DFT (PBEsol) run on SiO2 [Ima2], neutral O vacancy (site 2 of 3), 36-site supercell finished: calculated max. energy gap near EF = 5.723 eV, calculated E_LUMO − E_HOMO = 5.723 eV; vs observed: undoped SiO2 (quartz, P3121): band gap = 9.0 eV (approximate)
PBE0@PBE run on Al2SeS [P3m1], As-for-S substitution (site 2 of 4), 1-in-12 replacement (remark: doubtful) finished: calculated max. energy gap near EF = 1.309 eV, net spin magnetic moment per cell = 1 Bohr magnetons
DFT (PBEsol) run on ScGaO3 [R3c] finished: calculated max. energy gap near EF = 3.913 eV, calculated E_LUMO − E_HOMO = 3.913 eV
PBE0 run on Mg2CdZnO4 [P3m1] finished: calculated max. energy gap near EF = 3.079 eV, calculated E_LUMO − E_HOMO = 3.079 eV
DFT (PBE) run on rock-salt LiBr [Fm-3m], Mn substituting for Li, 3.7% Mn (remark: doubtful: the moment doesn't fit the electron count, so bands are partly filled on this k-mesh) finished: calculated max. energy gap near EF = 2.217 eV, calculated E_LUMO − E_HOMO = 0.000 eV; vs observed: undoped LiBr (NaCl structure, Fm-3m): band gap = 7.95 eV
DFT (PBEsol) run on beta-Si3N4, neutral N self-interstitial, 28-site supercell finished: calculated max. energy gap near EF = 2.023 eV, calculated E_LUMO − E_HOMO = 0.586 eV; vs observed: undoped Si3N4 (amorphous): band gap = 5.0 eV (298 K)
LAK run on OsAl2 [I4/mmm], neutral Os vacancy, under -1.6% of biaxial strain in the (001) plane, 27-atom cell finished: calculated max. energy gap near EF = 0.574 eV, calculated E_LUMO − E_HOMO = 0.000 eV
LAK run on t-HfO2 finished: calculated max. energy gap near EF = 5.383 eV, calculated E_LUMO − E_HOMO = 5.383 eV; vs observed: HfO2 (monoclinic, P21/c): band gap = 5.8 eV
PBE0 run on Cs2Mg2Br3I3 [P-6m2], neutral Cs vacancy (site 2 of 2), 30-site supercell finished: calculated max. energy gap near EF = 4.419 eV, calculated E_LUMO − E_HOMO = 0.900 eV, net spin magnetic moment per cell = 1 Bohr magnetons, largest local magnetic moment (spin contribution) = 0.079 Bohr magnetons
vdW-DF-C09 run on In2AlN3 [P3m1], Hg-for-Al substitution, 1-in-4 replacement finished: calculated max. energy gap near EF = 0.250 eV, calculated E_LUMO − E_HOMO = 0.000 eV
HSE06@PBE run on rhombohedral InSe finished: calculated max. energy gap near EF = 0.777 eV, calculated E_LUMO − E_HOMO = 0.777 eV; vs observed: band gap = 1.26 eV (300 K, Photoluminescence)
PBE+D3 run on Cd5ZnS5Se [P2] finished: calculated max. energy gap near EF = 1.152 eV, calculated E_LUMO − E_HOMO = 1.152 eV